## Zr₅Sn₃C [P6₃/mcm, No. 193]
DFT (PBE) results
formation energy per atom: -0.7 eV per atom

## CsNbN2 [Fd-3m]
DFT (r2SCAN) results
formation energy per atom: -1.0 eV per atom

## Sr₂NbO₃N [P2₁, No. 4]
r²SCANh results
formation energy per atom: -2.7 eV per atom

## Ba(BrO₃)₂ (barium bromate) [C2/c, No. 15]
DFT (PBE) results
formation energy per atom: -0.7 eV per atom
measured: formation enthalpy = -752.7 kJ/mol (compiled standard thermochemical table)